{"formula": "MgH4O2Br2", "sg": "C2/m", "case": "neutral O interstitial, 27-atom cell", "xc": "DSH", "calculated width of the largest electronic gap close to EF [eV]": 7.000, "calculated occupied-unoccupied gap [eV]": 7.000}
{"formula": "Mg2Cd3HgTe6", "sg": "P3m1", "xc": "r2SCAN+rVV10", "calculated width of the largest electronic gap close to EF [eV]": 0.905, "calculated occupied-unoccupied gap [eV]": 0.905}
{"formula": "In3GaP2As2", "sg": "P-4m2", "case": "neutral As monovacancy (site 3 of 3), supercell of 32 atoms", "xc": "HSE06", "calculated width of the largest electronic gap close to EF [eV]": 0.505, "calculated occupied-unoccupied gap [eV]": 0.000}
{"formula": "Zn3Se2Te", "sg": "C222", "case": "neutral Se vacancy (site 1 of 3), 24-atom cell", "xc": "r2SCAN+SOC", "calculated width of the largest electronic gap close to EF [eV]": 1.774, "calculated occupied-unoccupied gap [eV]": 1.774}
{"formula": "rhombohedral In2O3", "case": "Se dopant on an O site, substituted fraction x = 1/24", "lab value": "undoped In2O3 (corundum type, R-3c): band gap = 3.0 eV (approximate)", "xc": "r²SCAN", "calculated width of the largest electronic gap close to EF [eV]": 1.099, "calculated occupied-unoccupied gap [eV]": 1.099}
{"formula": "CuInW2O8", "sg": "P2", "xc": "LDA", "calculated width of the largest electronic gap close to EF [eV]": 0.751, "calculated occupied-unoccupied gap [eV]": 0.751}
{"formula": "H4CoO2Br2", "sg": "C2/m", "case": "neutral Kr interstitial, supercell of 27 atoms", "xc": "SCAN+rVV10", "remark": "doubtful", "calculated width of the largest electronic gap close to EF [eV]": 1.624}
{"formula": "CsTlIn2I4", "sg": "P2/m", "xc": "r2SCAN0", "calculated width of the largest electronic gap close to EF [eV]": 3.191, "calculated occupied-unoccupied gap [eV]": 3.191}
{"formula": "CsVF3", "sg": "Pm-3m", "case": "neutral vanadium monovacancy, supercell of 40 atoms", "xc": "PBEsol", "remark": "doubtful: the moment doesn't fit the electron count, so bands are partly filled on this k-mesh", "calculated width of the largest electronic gap close to EF [eV]": 1.115, "calculated occupied-unoccupied gap [eV]": 0.000}
{"formula": "orthorhombic MgGeN2", "sg": "Pna2_1", "case": "Ga dopant on a Ge site, substituted fraction x = 1/8", "lab value": "MgGeN2 (Pna21): band gap = 4.28 eV (film, optical transmittance)", "xc": "BLYP", "remark": "doubtful: the moment doesn't fit the electron count, so bands are partly filled on this k-mesh", "calculated width of the largest electronic gap close to EF [eV]": 2.826, "calculated occupied-unoccupied gap [eV]": 0.000}
{"formula": "Y3BiO6", "sg": "R-3", "case": "As substituting for Bi (site 2 of 2), 1 in 4", "xc": "HSE06", "calculated width of the largest electronic gap close to EF [eV]": 4.055, "calculated occupied-unoccupied gap [eV]": 4.055}
{"formula": "InGaAsSb", "sg": "P3m1", "case": "Ti dopant on a Ga site, substituted fraction x = 1/9", "xc": "r2SCANh", "calculated width of the largest electronic gap close to EF [eV]": 0.601, "net spin magnetisation per cell [μB]": 1, "maximum atom-resolved spin moment [μB]": 0.044}
{"formula": "KIn2ClBr2", "sg": "I4/mmm", "case": "neutral Br vacancy, 30-atom cell", "xc": "HSE06", "calculated width of the largest electronic gap close to EF [eV]": 1.995, "calculated occupied-unoccupied gap [eV]": 0.000}
{"formula": "NaVO2F2", "sg": "P2_1", "case": "Li dopant on a Na site, substituted fraction x = 1/4", "xc": "HSE06", "calculated width of the largest electronic gap close to EF [eV]": 3.760, "calculated occupied-unoccupied gap [eV]": 3.760}
{"formula": "Ca2SnO4", "sg": "Pbam", "case": "P dopant on an O site (4-fold site), substituted fraction x = 1/16", "lab value": "undoped Ca2SnO4 (Pbam): band gap = 5.05 eV", "xc": "r2SCANh", "calculated width of the largest electronic gap close to EF [eV]": 1.419, "calculated occupied-unoccupied gap [eV]": 1.419, "net spin magnetisation per cell [μB]": 1, "maximum atom-resolved spin moment [μB]": 0.533}
{"formula": "stannite Cu2ZnSiTe4", "lab value": "band gap = 1.47 eV (stannite, 300 K, direct)", "xc": "SOGGA", "calculated width of the largest electronic gap close to EF [eV]": 0.220, "calculated occupied-unoccupied gap [eV]": 0.220}
{"formula": "Be2La2O5", "sg": "C2/c", "case": "Br dopant on an O site (site 3 of 4), substituted fraction x = 1/20", "xc": "GW (G0W0@r2SCAN)", "calculated width of the largest electronic gap close to EF [eV]": 4.032, "calculated occupied-unoccupied gap [eV]": 1.367}
{"formula": "InGa3N4", "sg": "P-4m2", "lab value": "InGa3N4 (alloy, P63mc): band gap = 2.55 eV (film, 105 nm, 295 K, optical transmission)", "xc": "M06-SX", "calculated width of the largest electronic gap close to EF [eV]": 2.365, "calculated occupied-unoccupied gap [eV]": 2.365}
{"formula": "Pb7S5Se2", "sg": "P-1", "xc": "mBEEF", "calculated width of the largest electronic gap close to EF [eV]": 0.824, "calculated occupied-unoccupied gap [eV]": 0.824}
{"formula": "SrZrTeO6", "sg": "P312", "case": "neutral Li interstitial, 27-atom cell", "xc": "r²SCAN", "calculated width of the largest electronic gap close to EF [eV]": 3.186, "calculated occupied-unoccupied gap [eV]": 0.000}
{"formula": "Ba3MoO6", "sg": "C2/m", "xc": "HISS", "calculated width of the largest electronic gap close to EF [eV]": 3.917, "calculated occupied-unoccupied gap [eV]": 3.917}
{"formula": "cinnabar HgTe", "case": "Na dopant on a Hg site, substituted fraction x = 1/12", "lab value": "undoped HgTe (zincblende, F-43m): band gap = 0.0 eV (298 K, zero-gap, direct)", "xc": "PBEsol+D3", "calculated width of the largest electronic gap close to EF [eV]": 0.509, "calculated occupied-unoccupied gap [eV]": 0.000}
{"formula": "chalcopyrite ZnGeP2", "lab value": "band gap = 2.0 eV (single crystal, absorption edge and electroreflectance)", "xc": "vdW-DF2", "calculated width of the largest electronic gap close to EF [eV]": 1.225, "calculated occupied-unoccupied gap [eV]": 1.225}
{"formula": "GaAl3P2Sb2", "sg": "Cm", "case": "Sn substituting for Sb (site 2 of 2), 1 in 12", "xc": "MGGAC", "remark": "doubtful", "calculated width of the largest electronic gap close to EF [eV]": 0.960}
{"formula": "ThNAt", "sg": "P4/nmm", "case": "C substituting for N, 1 in 8", "xc": "HSEsol", "calculated width of the largest electronic gap close to EF [eV]": 2.705, "calculated occupied-unoccupied gap [eV]": 0.000, "net spin magnetisation per cell [μB]": 1, "maximum atom-resolved spin moment [μB]": 0.500}
{"formula": "Cd5S2SeTe2", "sg": "Cm", "xc": "evGW0@PBEsol", "calculated width of the largest electronic gap close to EF [eV]": 0.932, "calculated occupied-unoccupied gap [eV]": 0.932}
{"formula": "RbFeS2O8", "sg": "P-3", "xc": "HSE06", "remark": "not the ground state", "calculated width of the largest electronic gap close to EF [eV]": 3.522, "calculated occupied-unoccupied gap [eV]": 3.522, "maximum atom-resolved spin moment [μB]": 4.297}
{"formula": "NaHgBiF6", "sg": "P3", "xc": "M05", "calculated width of the largest electronic gap close to EF [eV]": 5.943, "calculated occupied-unoccupied gap [eV]": 5.943}
{"formula": "Ca2BeN2", "sg": "I4/mmm", "case": "O dopant on a N site, substituted fraction x = 1/10", "xc": "HSE06", "calculated width of the largest electronic gap close to EF [eV]": 1.714, "calculated occupied-unoccupied gap [eV]": 0.000}
{"formula": "MgZnSi2P4", "sg": "I-4", "case": "As substituting for P, 1 in 16", "xc": "HSE06", "calculated width of the largest electronic gap close to EF [eV]": 1.993, "calculated occupied-unoccupied gap [eV]": 1.993}
{"formula": "α-quartz GeO2", "sg": "P3_121", "case": "Ni dopant on a Ge site, 11.1% Ni doping", "lab value": "undoped GeO2 (hexagonal, quartz type, P3121): band gap = 6.6 eV", "xc": "PBEsol", "remark": "doubtful", "calculated width of the largest electronic gap close to EF [eV]": 1.186}
{"formula": "Mg3V2O8", "sg": "Cmce", "case": "W dopant on a Mg site (site 1 of 2), substituted fraction x = 1/6", "lab value": "undoped Mg3V2O8 (Cmce): optical gap = 3.85 eV (fundamental absorption boundary, optical absorption)", "xc": "DD-RSH-CAM", "calculated width of the largest electronic gap close to EF [eV]": 1.514, "calculated occupied-unoccupied gap [eV]": 1.013, "net spin magnetisation per cell [μB]": 4}